## tetragonal TiSr₃O₅ (space group I4/mcm)
HSE results
computed widest gap in the density of states around E_F: 4.579 eV
computed highest occupied to lowest unoccupied eigenvalue gap: 4.579 eV

## VCoSi (space group R-3m), neutral V interstitial, 24-atom cell
HSE results
computed widest gap in the density of states around E_F: 0.300 eV
computed highest occupied to lowest unoccupied eigenvalue gap: 0.000 eV

## orthorhombic silicon disulfide, point defect Se_Si, substitution level 1/12
SCAN results
computed widest gap in the density of states around E_F: 2.246 eV
computed highest occupied to lowest unoccupied eigenvalue gap: 2.246 eV

## InAl6N7 (space group Imm2)
DD-r2SCANH results
computed widest gap in the density of states around E_F: 4.421 eV
computed highest occupied to lowest unoccupied eigenvalue gap: 4.421 eV

## clinopyroxene InNaGe₂O₆, point defect V_O× (3-fold site), supercell of 40 atoms
HISS results
computed widest gap in the density of states around E_F: 4.168 eV
computed highest occupied to lowest unoccupied eigenvalue gap: 4.168 eV

## orthorhombic Al₃GaPAs₃ (space group Amm2), point defect Sn_As (next to 4 Al), substitution level 1/18
TASK results
computed widest gap in the density of states around E_F: 1.503 eV
computed highest occupied to lowest unoccupied eigenvalue gap: 0.000 eV

## monoclinic CrMnF₅ (space group C2/c)
DD-RSH-CAM results
computed widest gap in the density of states around E_F: 7.589 eV
computed highest occupied to lowest unoccupied eigenvalue gap: 7.589 eV
largest on-site spin moment: 4.469 Bohr magnetons

## hexagonal Zr₂Br₃Cl₃ (space group P6̄2m), point defect S_Cl, substitution level 1/9
r2SCAN+D3(BJ) results
remark: doubtful: the cells may differ in a second way, such as a distortion that only some of them made, so their differences needn't come from the stated change
computed widest gap in the density of states around E_F: 0.894 eV
computed highest occupied to lowest unoccupied eigenvalue gap: 0.000 eV

## Rb2MgCdF6 (space group P4/mmm), neutral Rb vacancy, 40-atom cell
r²SCAN results
remark: doubtful: the moment doesn't fit the electron count, so bands are partly filled on this k-mesh
computed widest gap in the density of states around E_F: 5.563 eV
computed highest occupied to lowest unoccupied eigenvalue gap: 0.000 eV

## PtN2 (space group Pa-3)
HSE results
computed widest gap in the density of states around E_F: 2.669 eV
computed highest occupied to lowest unoccupied eigenvalue gap: 2.669 eV

## chalcopyrite silver aluminum selenide, point defect Ge_Al, substitution level 1/10
DD-r2SCANH results
computed widest gap in the density of states around E_F: 0.942 eV
computed highest occupied to lowest unoccupied eigenvalue gap: 0.853 eV
net spin magnetisation per cell: 1 Bohr magnetons
largest on-site spin moment: 0.149 Bohr magnetons
experiment: undoped AgAlSe2 (I-42d): band gap 2.55 eV

## monoclinic AlGa₂In₃N₆ (space group P2), point defect C_N (next to 2 Ga and 2 In), substitution level 1/12
r²SCAN results
remark: doubtful: the moment doesn't fit the electron count, so bands are partly filled on this k-mesh
computed widest gap in the density of states around E_F: 0.698 eV
computed highest occupied to lowest unoccupied eigenvalue gap: 0.000 eV